Q: What does DFT-PBE give for TiCoCu2 (P4mm) (external pressure of 6 GPa)?
A: The N(EF) is 0.450 states/eV per atom.

Q: What does DFT-PBE give for HfZrTi2O8 (P-4m2)?
A: The a is 3.509 Å, the unit cell dimension c is 10.51 Å, the mass per unit volume is 6.335 g/cm³ and the mean nearest-neighbour (NN) spacing is 1.988 Å.

Q: What does DFT-PBEsol give for Al3PAsSb (Cm) ((001)-plane biaxial strain: +4.5%)?
A: The d_max from As to its first coordination shell is 2.544 Å and the out-of-plane strain ε⊥ for the (001) orientation is -3.773 %.

Q: What does DFT-PBE give for FeBiI (Pmn21) (uniaxially strained by -2.25% along [001])?
A: The D(E) averaged from about 0.2 eV below to about 0.2 eV above EF is 0.730 states/eV per atom, the spin polarization ratio near the Fermi energy is -48.13 % and the maximum site-projected spin moment is 1.848 μ_B.

Q: What does DFT-PBEsol give for praseodymium mononitride (Fm-3m) (under biaxial strain of +1% in the (001) plane, other dimensions fixed)?
A: The D(E) averaged from about 0.2 eV below to about 0.2 eV above EF is 3.468 states/eV per atom, the average Fermi velocity is 0.590 10⁵ m/s, the spin polarization ratio near the Fermi energy is 93.93 %, the maximum site-projected spin moment is 1.703 μ_B, the strain energy per atom is 2.785 meV atom⁻¹ and the average of the two in-plane principal stresses (tension taken as positive) is 3.280 GPa.

Q: What does PBE0+D3(BJ) give for InGa5Sc2N8 (P-42m) (+2% uniaxial strain along [001])?
A: The computed minimum direct energy gap is 3.883 eV.

Task: estimate the LAK result for yttrium scandate (P63/mmc) (under biaxial strain of +3% in the (0001) plane, other dimensions fixed).
Answer: strain energy per atom 27.89 meV atom⁻¹ and average of the two in-plane principal stresses (tension taken as positive) 10.29 GPa

Task: estimate the DFT-PBE result for ScGaAl2N4 (Pm) (remark: doubtful).
Answer: hole effective mass (harmonic mean over directions) 1.558 m_0

Q: What does DFT-PBE give for Al (Fm-3m) (started as R-3m)?
A: The mean atomic volume is 16 Å³/atom.
In the lab, it shows a volume of 16.41 Å³/atom (diffraction).

Q: What does DFT-PBE give for tribasic sodium phosphate (I-42m) (remark: without LO-TO splitting)?
A: The highest optical phonon frequency at Γ is 956 cm-1.

Task: estimate the HSEsol result for a 2D slab of ordered W0.5Mo0.5S2.
Answer: ionization energy 6.3 eV

Task: estimate the PBEsol+D3(BJ) result for ordered Mg0.25Cd0.25Zn0.5S (P3m1).
Answer: computed minimum direct energy gap 1.459 eV

Q: What does DFT-r2SCAN give for NbMnCoAl (F-43m) ((001)-plane biaxial strain: -1%) (remark: without LO-TO splitting)?
A: The highest optical phonon frequency at Γ is 352 cm-1.

Task: estimate the DFT-PBEsol result for TiO2 (Pbcn) (on the lattice of GeO2) (remark: without LO-TO splitting).
Answer: highest optical phonon frequency at Γ 900 cm-1
Experimentally, unstrained TiO2 (rutile, P42/mnm) has a highest zone-centre phonon of 826 cm⁻¹ (Raman).

Task: estimate the DFT-PBE result for Ba2RuSnO6 (P4/mmm) (+2% strain along [100], no Poisson relaxation).
Answer: mean nearest-neighbour (NN) spacing 2.223 Å, minimum first-shell distance around O 2.045 Å and d_max from O to its first coordination shell 2.119 Å

Q: What does PET-OMAD-S+D3(BJ) (machine-learned potential) give for ZrSiO4 (I41/amd) (+1.5% biaxial strain in the (100) plane)?
A: The strain energy per atom is 7.625 meV atom⁻¹ and the average of the two in-plane principal stresses (tension taken as positive) is 7.332 GPa.

Q: What does DFT-PBE give for SrPbNb2O6 (P4/mmm) (uniaxially strained by -1% along [001])?
A: The a is 4.077 Å, the unit cell dimension c is 8.085 Å, the mass per unit volume is 7.125 g/cm³, the mean nearest-neighbour (NN) spacing is 2.192 Å, the minimum first-shell distance around O is 2.003 Å and the d_max from O to its first coordination shell is 2.040 Å.

Q: What does MS2 give for RuWCN (Pmm2) (lattice parameters set to TaWCN values)?
A: The D(E) averaged from about 0.2 eV below to about 0.2 eV above EF is 0.874 states/eV per atom and the average Fermi velocity is 2.677 10⁵ m/s.

Task: estimate the PET-OMat-S (machine-learned potential) result for TlZnLaMoO6 (F-43m).
Answer: mean atomic volume 13 Å³/atom

Task: estimate the r²SCAN+rVV10 result for WZrSe4 (P3m1).
Answer: D(E) averaged from about 0.2 eV below to about 0.2 eV above EF 0.303 states/eV per atom

Task: estimate the PET-OMat-S (machine-learned potential) result for ordered In0.5Al0.5Sb (P3m1) (shear strain of +5.4% between the [11-20] and [0001] directions).
Answer: strain energy per atom 5.455 meV atom⁻¹ and τ 0.970 GPa

Q: What does DFT-PBE give for aluminum antimonide (uniaxially strained by -2% along [111])?
A: The a is 6.209 Å, the mass per unit volume is 4.130 g/cm³, the mean nearest-neighbour (NN) spacing is 2.671 Å, the minimum first-shell distance around Sb is 2.671 Å, the d_max from Sb to its first coordination shell is 2.694 Å and the mean ε_trans is 0.428 %.
When unstrained AlSb (F-43m) is measured, a = 6.13 Å (single crystal, 300 K). When unstrained AlSb (cubic, F-43m) is measured, the density is 4.26 g/cm³ (298 K).

Q: What does DFT-PBEsol give for HfTi2Mo3N6 (P3m1)?
A: The formation enthalpy is -1.1 eV/atom.

Task: estimate the DFT-PBE result for orthorhombic dinickel silicide.
Answer: D(E) averaged from about 0.4 eV below to about 0.4 eV above EF 0.419 states/eV per atom